DFT results

According to MS0, the (001) surface of HfGeO4 (P21212) (11.0 Å film) has an E_vac − E_CBM of 2.1 eV. According to r2SCAN+SOC, vanadium-site tantalum in FrVN₂ (Fd-3m, cubic) (1 in 8) has a substitution energy of -0.6 eV. According to DFT (PBEsol), Sr2SnS3 (C2/c) (remark: without LO-TO splitting) has an ω_max(Γ) of 232 cm-1. At the rev-vdW-DF2 level, CaLa₂Ru(100) surface (C2/m, monoclinic) (6.3 Å film) shows a vacuum work function of 2.7 eV. According to r2SCAN+D3(BJ), oxygen-site fluorine in SrRu₂O₆ (P-31m, trigonal) (1 in 18) (remark: doubtful: the cells may differ in a second way, such as a distortion that only some of them made, so their differences needn't come from the stated change) has a substitution energy of -3.1 eV. At the HSE06 hybrid DFT level, BaMnRhP₂(100) surface (I-4m2, tetragonal) (7.8 Å film) shows a magnetic moment of 0.6 Bohr magnetons per atom. According to DFT (PBEsol), Bi2S2Se (Immm) (remark: doubtful) has a direction-averaged optical dielectric constant of 17.61 and an orientationally averaged refractive index in the long-wavelength limit of 4.197. According to r2SCAN+D4, magnesium-site indium (site 2 of 2) in Mg₂ZnS₃ (Cc, monoclinic) (1 in 12) has a total spin magnetic moment of the cell of 1 μB and a largest atomic spin magnetic moment of 0.247 μB. At the DFT-LDA level, NiC₂N₂S₂ (C2/m, monoclinic) shows a largest atomic spin magnetic moment of 1.247 μB. In the lab, it shows an ordered moment of 1.75 μB (for Ni, 1.5 K, neutron powder diffraction). At the r2SCAN meta-GGA level, a neutral chlorine interstitial in ordered CsCl₀.₂₅I₀.₇₅ (Cmmm, orthorhombic) (32-atom cell) shows a calculated maximum gap around the Fermi energy of 3.556 eV and a calculated HOMO-LUMO gap of 0.822 eV. At the r2SCAN+rVV10 level, a neutral yttrium vacancy in a sheet of YFBr₂ (36-atom cell) shows an IP of 6.9 eV. According to r2SCAN+D3(BJ), oxygen-site chlorine in CdO (I4/mcm, tetragonal) (1 in 16) has a substitution energy of 1.1 eV. At the r2SCAN meta-GGA level, a neutral O interstitial in La3MnGaS7 (P63) (24-atom cell) (remark: not the ground state) shows a greatest distance moved by any host atom of 0.529 Å. According to r2SCAN meta-GGA, sulfur-site bromine (site 4 of 7) in Hf₃TaS₇Se (P3m1, trigonal) (1 in 28) (remark: doubtful: it includes the strain energy of another functional's geometry) has a substitution energy of -0.5 eV. At the HSE06 hybrid DFT level, hexagonal YGaO₃ (P6₃cm, hexagonal) (remark: doubtful: it includes the strain energy of another functional's geometry) shows an enthalpy of formation of -2.9 eV/atom. According to BEEF-vdW, a neutral Ga-on-In antisite (site 2 of 2) in InGaSb2 (R3m) (32-atom cell, from the pure elements) (remark: doubtful: it includes the strain energy of another functional's geometry) has a defect formation enthalpy ΔH_f of -0.4 eV. At the DFT-LDA level, TaNb₂Fe₈Al (P3m1, trigonal) shows a density of states within about 0.4 eV of the Fermi energy of 1.273 states/eV per atom, an electron spin polarization in an energy window around E_F of -4.53 % and a largest atomic spin magnetic moment of 1.418 μB. At the SCAN level, a neutral cobalt-on-platinum antisite defect in CoPtNi₂Al₄ (I4/mmm, tetragonal) (32-atom cell) shows a density of states within about 0.4 eV of the Fermi energy of 0.323 states/eV per atom, an electron spin polarization in an energy window around E_F of -1.54 %, a total spin magnetic moment of the cell of 7.496 μB and a largest atomic spin magnetic moment of 1.400 μB. According to SOGGA, Ba₂Sr₂Bi₂S (I4/mmm, tetragonal) has a cell volume per atom of 39 A^3/atom. According to HISS, K₂Pd₃Te₄(110) surface (Fmmm, orthorhombic) (11.4 Å film) has a calculated bandgap energy of 0.0 eV. According to HSE06 hybrid DFT, the (11-20) surface of ZrAuIn (P63mc) (4.6 Å film) has a calculated bandgap energy of 0.0 eV. According to r2SCAN+D3(BJ), the (10-10) surface of Sc4RhPd2Ag (R-3m) (5.3 Å film) has a vacuum work function of 3.4 eV. At the HISS+SOC level, the (001) surface of YMoN3 (C2/c) (8.6 Å film) (remark: doubtful: it includes the strain energy of another functional's geometry) shows a surface energy per unit area of 1.7 J m-2. According to HISS, CuSiAsS(11-20) surface (R3m, rhombohedral) (9.4 Å film) has an E_vac − E_CBM of 4.8 eV.